Computed values

Ru4Cu3NiP4 (P-43m) / r2SCAN+rVV10 / V/N 13.2 Å³ per atom
CdSn4Te5 (I4/mmm) / PET-OMat-S (machine-learned potential) / V/N 32.1 Å³ per atom
Ba2AgCuAs2 (P-6m2) / DFT-r2SCAN / V/N 26.6 Å³ per atom
LaMnAsO6 (P312) / DFT-r2SCAN / V/N 12.2 Å³ per atom
Sc2MnAuC (P4/mmm), at 4 GPa / DFT-HSE06 (remark: not the ground state) / V/N 15.9 Å³ per atom
SnHfO3 (R3m), started as R3c / rSCAN / V/N 14.3 Å³ per atom
Zn2AsN3 (Cmc2_1) / MS-PBEl / V/N 11.8 Å³ per atom
MgIn3 (Pm-3m) / DFT-PBEsol / V/N 23.8 Å³ per atom
Cu3Al5 (P2/m) / vdW-DF2 / V/N 15.4 Å³ per atom
K2AlH5 (P4/mmm) / SevenNet-0 (machine-learned potential) / V/N 15.4 Å³ per atom
Pt2Al3 (P-3m1) / DFT (LDA) / V/N 15.5 Å³ per atom
Ti4Ni3 (P6/mmm) / DFT-r2SCAN / V/N 13.6 Å³ per atom
SrCaAu2Sb2 (Cm) / r2SCAN+SOC / V/N 27.4 Å³ per atom
Ti2NiAl3 (R-3m) / DFT-PBEsol / V/N 14.6 Å³ per atom
CaCdSe2 (R-3m) / DFT-r2SCAN / V/N 24.6 Å³ per atom
Zn3ScAlS6 (R3m) / rVV10 / V/N 20.8 Å³ per atom
Sn3GeO8 (P-4m2), at 10 GPa / rigid-ion Morse (force field) / V/N 11.9 Å³ per atom
NaBeN (Cmce) / PET-OMat-S (machine-learned potential) / V/N 11.2 Å³ per atom
Nb3CrC4 (Pm-3m), +2% biaxial strain in the (001) plane / AM05 / V/N 11.0 Å³ per atom
Ti2NbMg (P4/mmm) / SOGGA11 / V/N 19.5 Å³ per atom
Cu2HfSe3 (C2/m) / PET-OMat-S (machine-learned potential) / V/N 21.2 Å³ per atom
PbSnSeS (Pmm2) / r2SCAN+rVV10+SOC / V/N 26.7 Å³ per atom
In2TeSeH2 (P-6m2) / DFT-r2SCAN / V/N 18.2 Å³ per atom
SrNb2O6 (C2/m) / DFT-PBEsol / V/N 14.6 Å³ per atom; vs measured: SrNb2O6 (P21/c): volume 13.18 Å³/atom (diffraction)